DFT results

- YSc3In2N6 in C2/m, monoclinic: PET-OMat-S (machine-learned potential) incompressibility 171 GPa
- PtPd3Ge2Si2 in Pm, Pb substituting for Ge (site 1 of 2), 25% Pb: LAK near-Fermi-level density of states (DOS, window half-width ≈ 0.4 eV) 0.296 states/eV per atom
- YB4(100) surface in P4/mbm, tetragonal, 7.1 Å thick film: r2SCAN vacuum work function 3.7 eV; vs expt.: YB4 (phase not stated): work function 3.2 eV (1530 to 1890 K, Richardson value, powder cathode on Ta after conditioning, thermionic emission)
- SnO2, (001)-oriented film, ~8 Å thick, outermost O replaced by S: HSE06+D3(BJ) computed minimum vertical band gap 1.734 eV
- Sc3In2N5(010) surface in Immm, orthorhombic, 6.8 Å thick film: PBEsol ionization energy 4.0 eV
- Sn7ZnO8 in Cm: PBE+D3(BJ) volume per atom 17 Å^3/atom
- D022 NbAl3 in I4/mmm, tetragonal, Hf-for-Nb substitution (HfNb), sublattice concentration 1/9: LDA lattice parameter a 3.806 Å, lattice parameter c 8.552 Å, average distance from the dopant site to its 12 nearest neighbors 2.819 Å, per-atom volume change ΔV/V0 0.858 %
- RuCoAl2(110) surface in P4/mmm, tetragonal, 10.3 Å thick film: LDA (VWN) near-Fermi-level density of states (DOS, window half-width ≈ 0.2 eV) 0.822 states/eV per atom
- NiAl in R-3m, (10-10) surface, 7.0 Å film: EAM (force field) surface energy σ 1.8 J m⁻²
- TiMo3C3N in P3m1, trigonal: PBEsol computed energy gap 0.0 eV
- defect chalcopyrite CdGa2Se4, Ge-for-Ga substitution (GeGa) (site 1 of 2), sublattice concentration 1/10: LDA cell spin magnetic moment 0.926 μ_B, highest spin moment of any atom 0.166 μ_B
- Ga2AlN3(010) surface in Imm2, orthorhombic, 9.5 Å thick film: PBEsol electron affinity (EA) 3.9 eV
- SiC in P3m1, trigonal: HSE06 computed maximum gap around the Fermi energy 2.724 eV, computed gap between the highest occupied and lowest unoccupied levels 2.724 eV; vs expt.: SiC (8-layer polytype, P63mc): band gap 2.8 eV (optical)
- Si4SnGe3 in P-43m, cubic: r2SCAN shear modulus (VRH average) 56.28 GPa, aggregate Young's modulus Y (VRH) 136.0 GPa, enthalpy of mixing ΔH_mix from the F-43m end members SiSn and SiGe 33.29 meV per atom, Voigt-Reuss-Hill Poisson ratio ν_VRH 0.208, Vickers hardness (empirical model) 8.499 GPa, longitudinal sound velocity vl (polycrystalline) 6.101 km/s
- cinnabar CdTe in P3121, (10-10) surface, 5.2 Å film: r2SCAN computed minimum vertical band gap 1.698 eV; vs expt.: bulk CdTe (F-43m): band gap 1.5 eV (single crystal, 300 K, photoacoustic absorption edge)
- L12 Pt3Ni in Pm-3m, cubic: PBE lattice parameter a 3.878 Å
- YScN2 in P4/mmm, (110) surface, 7.1 Å film: MACE-MPA-0 (machine-learned potential) surface energy σ 1.1 J m⁻²
- hexagonal GeSb4Te7 in P-3m1, Bi substituting for Sb (site 2 of 2), 1 in 16: r2SCAN+rVV10 (remark: doubtful: it includes the strain energy of another functional's geometry) ΔE_sub -0.3 eV
- NaSbO2 in C2/c, monoclinic: r2SCAN lattice parameter a 7.513 Å, b 7.528 Å, lattice parameter c 5.544 Å, density ρ 4.799 g/cm^3, average nearest-neighbor distance 2.058 Å, angle between the a and c axes of the conventional cell 128.7 °
- SnSiO4 in P-421m, (100) surface, 6.8 Å film: PBE surface energy σ 0.8 J m⁻²
- CaBi2 in Cmcm, (001) surface, 11.3 Å film: PBEsol near-Fermi-level density of states (DOS, window half-width ≈ 0.2 eV) 0.623 states/eV per atom
- zinc-blende GaN in F-43m, (110) surface, 6.4 Å film: PBEsol+D3 computed minimum vertical band gap 1.860 eV; vs expt.: bulk GaN (zincblende, F-43m): band gap 3.3 eV (0 K, direct)
- AlGaS3 in R3c, rhombohedral: HSEsol computed energy gap 2.5 eV
- Sn2SSe in Pmc2_1, orthorhombic, nanosheet, 1-layer-thick film: rev-vdW-DF2 (remark: doubtful) cleavage energy 0.5 J m⁻²